formula & space group & case & functional & result & experimental value \\
\hline
LaF₂I & No. 166 & - & HSE06+D3 & lattice constant a 4.210 Å; lattice constant c 35.04 Å; density 5.628 g/cm³; mean distance to the nearest neighbour 2.647 Å & - \\
Sr2RuGaN & P4/mmm & - & DFT-r2SCAN & lattice constant a 5.374 Å; lattice constant c 3.804 Å; density 5.442 g/cm³; mean distance to the nearest neighbour 2.494 Å & - \\
infinite-layer LaNiO₂ & - & -0.8% equibiaxial strain in (001) & DFT-PBEsol & lattice constant a 3.854 Å; lattice constant c 3.369 Å; density 7.619 g/cm³; mean distance to the nearest neighbour 2.085 Å; shortest distance from Ni to its first shell of neighbours 1.927 Å; longest distance from Ni to its first shell of neighbours 1.927 Å & unstrained LaNiO2 (infinite-layer tetragonal, P4/mmm): a = 3.958, c = 3.363 Å (300 K, powder XRD) \\
Sr₆AlFeO₂ & No. 225 & - & DFT-PBEsol & lattice constant a 10.16 Å; density 4.061 g/cm³; mean distance to the nearest neighbour 2.749 Å; shortest distance from Sr to its first shell of neighbours 2.539 Å; longest distance from Sr to its first shell of neighbours 2.539 Å & - \\
InGaSe₂I₂ & No. 8 & -1.5% equibiaxial strain in (010) & r2SCAN+D3(BJ) & lattice constant a 15.11 Å; lattice constant b 4.049 Å; lattice constant c 7.208 Å; density 5.051 g/cm³; mean distance to the nearest neighbour 2.541 Å; shortest distance from In to its first shell of neighbours 2.615 Å & - \\
NiAs-type IrSn & No. 194 & +0.5% equibiaxial strain in (11-20) & DFT-r2SCAN & lattice constant a 4.000 Å; lattice constant c 5.657 Å; density 13.25 g/cm³; mean distance to the nearest neighbour 2.702 Å; shortest distance from Ir to its first shell of neighbours 2.702 Å; longest distance from Ir to its first shell of neighbours 2.829 Å & unstrained IrSn (NiAs type, P63/mmc): a = 3.98, c = 5.56 Å \\
In3AlSb2As2 & C2 & at 1.5 GPa & DFT-HSE06 & lattice constant a 13.71 Å; lattice constant b 6.177 Å; lattice constant c 6.169 Å; density 5.424 g/cm³; mean distance to the nearest neighbour 2.573 Å; shortest distance from As to its first shell of neighbours 2.461 Å & - \\
NaLiCdTiO₄ & No. 82 & +1.5% equibiaxial strain in (001) & DFT-r2SCAN & lattice constant a 5.084 Å; lattice constant c 8.243 Å; density 3.963 g/cm³; mean distance to the nearest neighbour 1.956 Å; shortest distance from Li to its first shell of neighbours 2.005 Å; longest distance from Li to its first shell of neighbours 2.005 Å & - \\
LiMgLaPd₂ & No. 119 & - & DFT-r2SCAN & lattice constant a 4.016 Å; lattice constant c 12.67 Å; density 6.224 g/cm³; mean distance to the nearest neighbour 2.790 Å; shortest distance from La to its first shell of neighbours 3.150 Å; longest distance from La to its first shell of neighbours 3.150 Å & - \\
Ni₂CuAl₂ & No. 156 & - & DFT-r2SCAN & lattice constant a 3.948 Å; lattice constant c 4.834 Å; density 5.978 g/cm³; mean distance to the nearest neighbour 2.374 Å & - \\
thortveitite-type In₂Ge₂O₇ & - & - & DFT-PBEsol & lattice constant a 6.654 Å; lattice constant b 8.868 Å; lattice constant c 4.960 Å; density 5.649 g/cm³; mean distance to the nearest neighbour 1.823 Å; β of the conventional cell 102.1 ° & a = 6.647, b = 8.773, c = 4.918 Å (300 K, X-ray diffraction, on the paper's own axes) \\
Sc₄TiVNi₆ & No. 12 & 15 GPa & DFT-r2SCAN & lattice constant a 8.219 Å; lattice constant b 5.913 Å; lattice constant c 6.922 Å; density 6.521 g/cm³; mean distance to the nearest neighbour 2.434 Å; shortest distance from Ti to its first shell of neighbours 2.381 Å & - \\
GeSi4C4Sn & I-4 & -0.75% uniaxial strain along [001] & DFT-r2SCAN & lattice constant a 7.444 Å; lattice constant c 4.720 Å; density 4.466 g/cm³; mean distance to the nearest neighbour 1.982 Å; shortest distance from Si to its first shell of neighbours 1.916 Å; longest distance from Si to its first shell of neighbours 1.933 Å & - \\
HfNb₃N₄ & No. 25 & - & DFT-r2SCAN & lattice constant a 3.008 Å; lattice constant b 5.550 Å; lattice constant c 5.215 Å; density 9.790 g/cm³; mean distance to the nearest neighbour 2.211 Å & - \\
Cu₂ZnSiS₂Se₂ & No. 42 & - & DFT-r2SCAN & lattice constant a 7.535 Å; lattice constant b 7.653 Å; lattice constant c 10.79 Å; density 4.725 g/cm³; mean distance to the nearest neighbour 2.252 Å & - \\
SnSb₂Te₄ & No. 166 & ε_[1-100] = -1.5%, uniaxial & r2SCAN+rVV10 & lattice constant a 4.288 Å; lattice constant c 42.40 Å; density 6.378 g/cm³; mean distance to the nearest neighbour 3.040 Å; shortest distance from Sn to its first shell of neighbours 3.118 Å; longest distance from Sn to its first shell of neighbours 3.125 Å & unstrained SnSb2Te4 (trigonal layered R-3m): a = 4.304, c = 41.739 Å (300 K, hexagonal setting, powder X-ray diffraction); unstrained SnSb2Te4 (trigonal, R-3m): density 6.493 g/cm³ (calculated from lattice parameters) \\
O1-NiO2 & P-3m1 & - & rVV10 & lattice constant a 2.843 Å; density 5.025 g/cm³; mean distance to the nearest neighbour 1.896 Å; mean distance from O to its 3 nearest neighbours 1.896 Å & - \\
TiSiO4 & P63mc & - & DFT-HSE06 & lattice constant a 5.567 Å; lattice constant c 9.077 Å; density 1.908 g/cm³; mean distance to the nearest neighbour 1.646 Å & - \\
BaCaAg₂As₂ & No. 164 & -1% equibiaxial strain in (11-20) & DFT-r2SCAN & lattice constant a 4.522 Å; lattice constant c 8.239 Å; density 6.132 g/cm³; mean distance to the nearest neighbour 2.834 Å; shortest distance from Ag to its first shell of neighbours 2.617 Å; longest distance from Ag to its first shell of neighbours 2.631 Å & - \\
MgHg4STe4 & I-4m2 & - & DFT-r2SCAN & lattice constant a 4.568 Å; lattice constant c 31.73 Å; density 6.867 g/cm³; mean distance to the nearest neighbour 2.757 Å; shortest distance from Te to its first shell of neighbours 2.789 Å; longest distance from Te to its first shell of neighbours 2.843 Å & - \\
V₅Ir & No. 65 & - & DFT-r2SCAN & lattice constant a 4.297 Å; lattice constant b 12.52 Å; lattice constant c 2.955 Å; density 9.342 g/cm³; mean distance to the nearest neighbour 2.540 Å & - \\
Y2SSe2 & Immm & -3% biaxial strain in the (100) plane & DFT-r2SCAN & lattice constant a 4.034 Å; lattice constant b 5.501 Å; lattice constant c 11.97 Å; density 4.598 g/cm³; mean distance to the nearest neighbour 2.756 Å; shortest distance from Y to its first shell of neighbours 2.752 Å & - \\
Na₂MoO₂S₂ & No. 15 & - & DFT-PBEsol & lattice constant a 11.24 Å; lattice constant b 6.660 Å; lattice constant c 9.100 Å; density 2.846 g/cm³; mean distance to the nearest neighbour 2.062 Å; β of the conventional cell 125.4 ° & - \\
Cu₂Co₂PtMn & No. 123 & - & DFT-r2SCAN & lattice constant a 2.639 Å; lattice constant c 10.87 Å; density 10.86 g/cm³; mean distance to the nearest neighbour 2.572 Å; mean distance from Mn to its 12 nearest neighbours 2.618 Å & - \\
Cs2PtF4Cl2 & I4/mmm & - & DFT-r2SCAN & lattice constant a 7.055 Å; lattice constant c 8.310 Å; density 4.880 g/cm³; mean distance to the nearest neighbour 2.334 Å; shortest distance from Cl to its first shell of neighbours 2.317 Å; longest distance from Cl to its first shell of neighbours 2.317 Å & - \\
CsRb2MgBr5 & Immm & +0.75% biaxial strain in the (100) plane & DFT-r2SCAN & lattice constant a 5.260 Å; lattice constant b 8.001 Å; lattice constant c 16.14 Å; density 3.557 g/cm³; mean distance to the nearest neighbour 2.979 Å; shortest distance from Cs to its first shell of neighbours 3.887 Å & - \\
Al₂BPAs₂ & No. 156 & +0.5% equibiaxial strain in (0001) & DFT-r2SCAN & lattice constant a 3.777 Å; lattice constant c 9.363 Å; density 3.526 g/cm³; mean distance to the nearest neighbour 2.255 Å; shortest distance from Al to its first shell of neighbours 2.363 Å; longest distance from Al to its first shell of neighbours 2.428 Å & - \\
Sc₄Au₃Tl & No. 166 & 3 GPa & DFT-r2SCAN & lattice constant a 4.814 Å; lattice constant c 23.52 Å; density 10.29 g/cm³; mean distance to the nearest neighbour 2.880 Å; mean distance from the Tl site to its 14 nearest neighbours 3.146 Å & - \\
Al₅As₄Sb & No. 82 & ε_[001] = +0.8%, uniaxial & DFT-r2SCAN & lattice constant a 9.106 Å; lattice constant c 5.824 Å; density 3.826 g/cm³; mean distance to the nearest neighbour 2.482 Å; shortest distance from As to its first shell of neighbours 2.463 Å; longest distance from As to its first shell of neighbours 2.476 Å & - \\
bromellite (BeO) & - & ε_[1-100] = +1%, uniaxial & DFT-r2SCAN & lattice constant a 2.709 Å; lattice constant c 4.364 Å; density 3.013 g/cm³; mean distance to the nearest neighbour 1.645 Å; shortest distance from Be to its first shell of neighbours 1.645 Å; longest distance from Be to its first shell of neighbours 1.652 Å & unstrained BeO (alpha, P63mc): a = 2.698, c = 4.377 Å (298 K); unstrained BeO (alpha, hexagonal, P63mc): density 3 g/cm³ \\
TiIrCoAl & No. 216 & 4 GPa & DFT-r2SCAN & lattice constant a 5.955 Å; density 10.25 g/cm³; mean distance to the nearest neighbour 2.579 Å; shortest distance from Ti to its first shell of neighbours 2.579 Å; longest distance from Ti to its first shell of neighbours 2.579 Å; change in volume -1.835 % & - \\
Zr₃Zn₂Sn & No. 123 & - & DFT-r2SCAN & lattice constant a 3.120 Å; lattice constant c 12.10 Å; density 7.376 g/cm³; mean distance to the nearest neighbour 2.922 Å; mean distance from Sn to its 12 nearest neighbours 3.170 Å & - \\